First-principles data

- VCoSi in F-43m, cubic: r2SCAN volume per atom 13.0 Å3/atom; vs lab value: VCoSi (Pnma): volume 12.23 Å³/atom (293 K, diffraction)
- TiIrCuGa in F-43m, cubic: r2SCAN volume per atom 14.0 Å3/atom
- Rb2Pu3TiO12 in R-3: r2SCAN+U volume per atom 17.1 Å3/atom
- PuSF in P4/nmm: r2SCAN volume per atom 17.6 Å3/atom